DFT results

According to HSE06@PBE, BeCd₄Se₂Te₃ (space group Cm) (-2% [001] uniaxial strain) has a calculated minimum direct band gap of 1.387 eV.
At the HSE level, ordered KTa₀.₅Nb₀.₅O₃ (space group P4/mmm) (-1.2% [001] uniaxial strain) shows a calculated minimum direct band gap of 3.272 eV.
According to LDA, ordered Ge₁.₅Si₁.₅N₄ (space group R3) has a calculated minimum direct band gap of 2.950 eV.
At the HSE06@PBE level, CdHgPCl (space group Pmm2) (+1.2% biaxial strain in the (010) plane) shows a calculated minimum direct band gap of 1.866 eV.
At the HSE06@PBE level, a sheet of AsSbSTe2 (+3% biaxial strain in its plane) shows a calculated minimum direct band gap of 1.446 eV.
At the RPBE level, ordered InGa₀.₅Al₀.₅S₃ (space group P6̄m2) (2 GPa) shows a calculated minimum direct band gap of 0.581 eV.
At the GW (G0W0 from PBE) level, O₃W (space group Pm3̄m) (+2% equibiaxial strain in (001), other strain components zero) shows a calculated minimum direct band gap of 1.747 eV. In the lab, unstrained O3W (P21/c) shows a smallest direct gap of 3.5 eV (direct optical gap, photoelectrochemical).
At the r2SCAN+D3(BJ) level, AsF₆Sb (space group Pm) shows a calculated minimum direct band gap of 5.501 eV.
At the GW (G0W0 from PBE) level, CuAu-ordered Ga2AsP (space group P-4m2) shows a calculated minimum direct band gap of 1.285 eV. In the lab, GaP0.5As0.5 (alloy, F-43m) shows a smallest direct gap of 2.04 eV (polycrystal, 1e+17 carriers per cm³, 300 K, electroreflectance).
At the GW (G0W0 from PBE) level, Cs₂I₆NaSc (space group Fm3̄m) shows a calculated minimum direct band gap of 4.589 eV. In the lab, it shows an optical gap of 3.1 eV (powder, diffuse reflectance).
At the HSE06@PBE level, Al₂Ga₃InN₆ (space group Cm) (+1.5% equibiaxial strain in (001), other strain components zero) shows a calculated minimum direct band gap of 2.664 eV.
At the GGA-PBE level, ordered LiPTe₁.₅S₁.₅ (space group Cm) shows a calculated minimum direct band gap of 1.300 eV.